SnVGe2 (space group Pmm2); PBEsol (remark: without LO-TO splitting); highest-frequency Γ mode without LO–TO splitting 327 cm⁻¹
TiVO4 (space group Cmmm); LDA+U; total magnetic moment per atom 0.17 μB per atom
CoCu (space group P63/mmc); AM05 (remark: doubtful: it includes the strain energy of another functional's geometry); ΔHf 0.15 eV per atom
hübnerite (MnWO4), +1.5% (100) biaxial strain; r2SCAN+rVV10; total magnetic moment per atom 0.83 μB per atom
SnSiO4 (space group P21212); HSE06@PBE; calculated minimum direct band gap 4.360 eV
PbZnO2 (space group P4mm), +1.2% uniaxial deformation along [110]; HSE06@PBE; calculated minimum direct band gap 3.038 eV
Ga2AlPAs2 (space group I-4m2), -3.6% biaxial strain in the (100) plane, other dimensions held; PBEsol; average nearest-neighbor distance 2.348 Å; minimum first-shell distance around As 2.377 Å; first-shell As bond distance (max.) 2.394 Å
SnMgO2 (space group P4mm); LDA; average volume per atom 16.5 Å^3/atom
Ni2GeSi (space group Pmc21), -2.4% (001) biaxial strain; PBE; near-Fermi-level density of states (DOS, window half-width ≈ 0.2 eV) 0.265 states/eV per atom
Cr2CN (space group R-3m), AFM, alternating (11-20) planes; PBE; near-Fermi-level density of states (DOS, window half-width ≈ 0.2 eV) 0.975 states/eV per atom; degree of spin polarisation around EF 1.16 %; largest on-site spin moment 1.649 Bohr magnetons; total energy with respect to the ferromagnetically initialized calculation 4.15 meV per Cr atom
Na3As (space group Fm-3m); r²SCAN (remark: without LO-TO splitting); highest-frequency Γ mode without LO–TO splitting 184 cm⁻¹
cubic SrTiO3 (space group Pm-3m); MACE-MPA-0+D3(BJ) (machine-learned potential); minimum optical phonon frequency ω_min at the Γ point (imaginary modes negative) -72.77 cm⁻¹
ZrTiV2O8 (space group C222), -1.5% strain along [100], no Poisson relaxation; r²SCAN; near-Fermi-level density of states (DOS, window half-width ≈ 0.4 eV) 0.395 states/eV per atom; degree of spin polarisation around EF 99.33 %; largest on-site spin moment 1.040 Bohr magnetons
orthorhombic SiSe2 (space group Ibam), +0.5% (100) biaxial strain; r2SCAN+rVV10; calculated minimum direct band gap 2.289 eV
HfZrSe4 (space group P-4m2), P = 1 GPa; PBEsol; minimum optical phonon frequency ω_min at the Γ point (imaginary modes negative) -44.94 cm⁻¹
HfGeO4 (space group P-421m), +1.2% biaxial strain in the (001) plane; revTPSS; average volume per atom 11.3 Å^3/atom; vs experiment: unstrained HfGeO4 (I41/a): volume 10.34 Å³/atom (diffraction)
Cd5SnS2Se4 (space group P3m1); PBE+D3; ΔHf -0.58 eV per atom
NaBeAs (space group P63/mmc); PBE; bulk modulus B0 45 GPa
Nb3V3Sn2 (space group R32), -0.8% (0001) biaxial strain; PBE; near-Fermi-level density of states (DOS, window half-width ≈ 0.2 eV) 1.388 states/eV per atom
zinc-blende AlP (space group F-43m); HSE06@PBE; calculated energy band gap 2.31 eV; vs experiment: band gap 2.42 eV (298 K)
MnSiN2 (space group Pna21); LDA; hole effective mass (harmonic mean over directions) 1.233 m₀; largest on-site spin moment 4.271 Bohr magnetons
Mg2SnSiN4 (space group I-4); WC; calculated minimum direct band gap 2.568 eV
Nb3SnS8, sheet; PBEsol; average nearest-neighbor distance 2.472 Å; thickness d from the bottommost to the topmost atom 2.910 Å; lattice constant a 7.034 Å; Nb-site bond length averaged over the 6 nearest neighbours 2.469 Å
Co2HfSi2 (space group I4/mmm), +2.4% (001) biaxial strain; PW91; calculated energy band gap 0.00 eV